Computed values

| Crystal | Symmetry | Case | Functional | Remark | Volume [Å³/atom] | observed |
|---|---|---|---|---|---|---|
| Cu2ZnGeTe4 | I-42m | +1% biaxial strain in the (100) plane | PET-OMat-S (machine-learned potential) | - | 28.2 | - |
| ZnSe2 | P63/mmc, No. 194 | - | LDA | - | 20.2 | - |
| orthorhombic PtSi | Pnma, No. 62 | - | PBEsol | - | 15.0 | volume = 14.95 Å³/atom (diffraction) |
| Al4N3P | P3m1, No. 156 | - | r2SCAN+rVV10 | doubtful: the cell may not be fully relaxed | 18.0 | - |
| Ni2NH | P-4m2, No. 115 | at 8 gigapascals | BLYP | - | 8.4 | - |
| GeBiSbTe4 | R3m, No. 160 | - | rev-vdW-DF2 | - | 30.9 | - |
| Rb2FBr | P4/mbm, No. 127 | uniaxially strained by -0.5% along [100] | WC | - | 29.4 | - |
| GaAl2BN4 | Pm, No. 6 | - | PET-MAD-S 1.6 (machine-learned potential) | - | 9.4 | - |